Simulation summary

DFT (r2SCAN) predicts that the vanadium nickel silicide VNi2Si (space group P21/m) (at a pressure of 5 GPa) has an a of 4.871 angstrom, a unit-cell edge length b of 3.710 angstrom, a cell parameter along the c axis of 5.141 angstrom, a calculated density of 7.284 g/cm^3, a nearest-neighbor distance averaged over all atoms of 2.326 angstrom and a d_min(Ni–first shell) of 2.242 angstrom.
DFT (r2SCAN) predicts that Ru7Pt (space group Fmm2) (-1% uniaxial strain along [010]) has a first-shell Ru bond distance (max.) of 2.743 angstrom and a mean transverse normal strain of 0.242 %.
DFT (r2SCAN) predicts that Sc2SbBi (space group R-3m) has a DOS within ~0.2 eV of E_F of 0.158 states/eV per atom, a mean Fermi velocity ⟨v_F⟩ of 6.444 10⁵ m/s, an isotropic shear modulus μ (Hill approximation) of 38.53 GPa, a VRH-averaged elastic modulus E of 96.96 GPa, an elastic stiffness c11 of 115.1 GPa and an elastic stiffness c12 of 36.80 GPa.
SevenNet-0 (machine-learned potential) predicts that YAgPb intermetallic (space group P63/mmc) (remark: doubtful: it relaxed to a cell whose proportions differ from the given one's by over 8%) has a lowest optical phonon frequency at Γ (imaginary shown as negative) of -51.94 1/cm.
GLLB-SC gives Sr2SiGeH12 (space group R-3m) (biaxially strained by +1.2% in the (0001) plane) an electron effective mass m* of 0.36 m₀.
r²SCAN+D3(BJ) predicts that the strontium zinc oxide SrZnO2 (space group Cmcm) has a calculated minimum vertical band gap of 2.705 eV. Measurements on SrZnO2 (Pnma) find a band gap of 3.95 eV (nanostructure, optical absorption edge).
DFT (PBEsol) gives FeB-type MnB (uniaxially strained by +1.5% along [010], zero transverse strain) a DOS within ~0.2 eV of E_F of 0.574 states/eV per atom, a DOS spin polarization near E_F of 30.85 %, a maximum local spin moment of 1.846 μB, an E(ε) − E(0) of 2.862 meV atom⁻¹ and a tension-positive uniaxial stress of 7.868 GPa.
MACE-MPA-0 (machine-learned potential) predicts that Ni2AgCuAl6 intermetallic (space group P3m1) has a mean atomic volume of 15.0 Å3/atom.
DFT (r2SCAN) gives Rb2PdF3I (space group Amm2) (remark: doubtful) a directionally averaged hole effective mass (harmonic mean) of 0.963 m₀.
hybrid DFT (HSE06) predicts that YbFCl (space group P4/nmm) (at a pressure of 3 GPa) (remark: doubtful: two programs disagree under PBEsol) has a mean atomic volume of 15.4 Å3/atom.
r²SCAN+D3(BJ) predicts that ZrSn3S5Te3 (space group P3m1) (at a pressure of 1 GPa) has a mean atomic volume of 25.4 Å3/atom.
WC gives UPb2 intermetallic (space group Cmmm) a net spin moment of 0.90 Bohr magnetons per atom.